Computed values

- Ru₃CoCu₆Al₂ (space group #8): DFT (r2SCAN) density of states N(E) averaged over approximately E_F ± 0.4 eV 0.530 states/eV per atom, spin polarization ratio near the Fermi energy -10.72 %, maximum site-projected spin moment 2.051 Bohr magnetons
- Bi₂Si₂O₇ (space group #12), biaxial ε_∥ = +1%, (001) plane: GW (G₀W₀@HSE06) calculated E_g (direct) 4.122 eV
- Pb₃ZnSTe₃ (space group #160), keeping the Cd₃ZnSTe₃ lattice: DFT (LDA) (remark: doubtful: a control may not isolate what it is meant to, or may not be quite as described) directional harmonic mean hole mass ⟨1/m_h*⟩⁻¹ 0.844 m_e
- TiCr₂AlC₂ (space group #194), shear strain of +1.12% between the [112̄0] and [0001] directions: hybrid DFT (HSE06) total magnetic moment per atom 0.73 μ_B/atom
- 2H-GaAs, shear strain of +5.4% between the [0001] and [11̄00] directions: DFT (r2SCAN) optical transition energy (median) 4.125 eV, total energy per atom referenced to zero strain 7.864 meV per atom, τ_shear 2.053 GPa
- Ca₃Y₂MoO₉ (space group #164): evGW0@r²SCAN calculated band gap 3.91 eV
- Zr₃PtNiCuAl₃ (space group #174): hybrid DFT (HSE06) density of states N(E) averaged over approximately E_F ± 0.2 eV 0.384 states/eV per atom, G_VRH 67.49 GPa, Young's modulus (Voigt–Reuss–Hill average) 175.4 GPa, stiffness matrix element C11 231.1 GPa, stiffness matrix element C12 83.94 GPa, stiffness matrix element C13 127.1 GPa
- Nb2MoNi (space group P4/mmm): DFT-PBEsol B_0 216 GPa
- FePd4Si2 (space group R-3m): PET-OMat-S (machine-learned potential) G_VRH 20.36 GPa, Young's modulus (Voigt–Reuss–Hill average) 58.46 GPa, stiffness matrix element C11 195.8 GPa, stiffness matrix element C12 168.1 GPa, stiffness matrix element C13 122.8 GPa, stiffness matrix element C33 170.5 GPa
- Lu₃PBi₂ (space group #164): WC density of states N(E) averaged over approximately E_F ± 0.2 eV 0.226 states/eV per atom
- SiSe2 (space group P-3m1), +0.75% biaxial strain in the (0001) plane: LDA (VWN) electron effective mass m* 0.31 m_e
- C₁₂H₂₈NiP₂Se₄ (space group #14), at 6 gigapascals: DFT (r2SCAN) calculated band gap 1.35 eV
- Hf3IrPdIn3 (space group P-6), +2% biaxial strain in the (11-20) plane: DFT (r2SCAN) unit-cell parameter c 3.380 Å, density 12.04 g/cm3, mean nearest-neighbour distance 2.797 Å, shortest Ir–X distance (X in the first shell) 2.713 Å, maximum distance from Ir to its first-shell neighbors 3.380 Å, relative change in the (112̄0) interplanar spacing -1.764 %
- Pb₇S₃SeTe₃ (space group #160), ε_biax = -4.5% in the (101̄0) plane, all other strains zero: SevenNet-0 (machine-learned potential) total energy per atom referenced to zero strain 42.70 meV per atom, average in-plane stress (tensile positive) -5.497 GPa
- Ge4SiC3 (space group P-6m2): r²SCAN+rVV10 ΔE_f 1.25 eV atom⁻¹
- LaAgC (space group P4/nmm): mBEEF ΔE_f 0.35 eV atom⁻¹
- Mn₃PtPdNi₇ (space group #47): SevenNet-l3i5 (machine-learned potential) volume 12.2 Å³/atom
- Sc₂Rh₄Pd₂B (space group #139): DFT-PBEsol (remark: without LO-TO splitting) top zone-centre optical mode 610 cm-1
- hematophanite (Pb₄Fe₃O₈Cl): DFT-PBEsol total magnetic moment per atom 0.71 μ_B/atom
- V2MoO8 (space group Cmm2): DFT (r2SCAN) directional harmonic mean hole mass ⟨1/m_h*⟩⁻¹ 1.941 m_e
- C6H7N3OS (space group P21/c): PET-OMAD-S+D3(BJ) (machine-learned potential) volume 10.1 Å³/atom [lab value: volume 10.95 Å³/atom (293 K, diffraction)]
- Ti₂Ru (space group #164): r²SCAN+rVV10 density of states N(E) averaged over approximately E_F ± 0.2 eV 0.616 states/eV per atom, spin polarization ratio near the Fermi energy 5.16 %, maximum site-projected spin moment 1.270 Bohr magnetons
- TiAuB (space group #164): MACE-MPA-0 (machine-learned potential) G_VRH 32.16 GPa, Young's modulus (Voigt–Reuss–Hill average) 85.00 GPa, stiffness matrix element C11 220.7 GPa, stiffness matrix element C12 71.77 GPa, stiffness matrix element C13 37.95 GPa, stiffness matrix element C33 79.70 GPa
- NiRuCu₃ (space group #44): DFT-PBEsol density of states N(E) averaged over approximately E_F ± 0.2 eV 0.907 states/eV per atom